First-principles data

Compound & Space group & Functional & Atomic volume [Å³ per atom] & expt. \\
\hline
LaFe6Sn6 & P6/mmm & r2SCAN meta-GGA & 18.3 & - \\
WCrPt6 & P4/mmm & r2SCAN meta-GGA & 15.2 & - \\
Pd1 Ta2 & P4/nmm & r2SCAN meta-GGA & 16.9 & - \\
C8H8N2O & P-1 & r2SCAN+rVV10 & 8.8 & volume = 9.66 Å³/atom (293 K, diffraction) \\